Calculated properties

ScGaAl<sub>2</sub>N<sub>4</sub> (space group Pmm2), (001)-plane biaxial strain: +2%
functional: GGA-PBEsol
energy relative to the unstrained cell: 5.350 meV/atom
mean in-plane stress, positive in tension: 3.574 GPa

GaAl<sub>2</sub>As<sub>2</sub>Sb (space group Imm2), +3.6% (010) biaxial strain, out-of-plane dimension fixed
functional: BEEF-vdW
energy relative to the unstrained cell: 26.94 meV/atom
mean in-plane stress, positive in tension: 4.320 GPa

CsAgHfF<sub>6</sub> (space group P312)
functional: HSE06
theoretical smallest direct gap: 5.460 eV

rocksalt InN
functional: GAM
theoretical band gap: 0.00 eV
experiment: InN (P63mc): band gap = 0.7 eV (photoluminescence)

Ca<sub>2</sub>MgTe<sub>3</sub> (space group P-3m1)
functional: WC
hole mass (harmonic mean over directions): 0.337 m_e

Cd2VO4 (space group C2/m)
functional: r²SCAN
net moment: 0.14 μB/atom

FeRh<sub>2</sub>In (space group Fm-3m)
functional: HSE06
volume: 15.0 Å³/atom

InGa<sub>5</sub>N<sub>4</sub>As<sub>2</sub> (space group P1)
functional: r2SCAN+SOC
theoretical band gap: 0.00 eV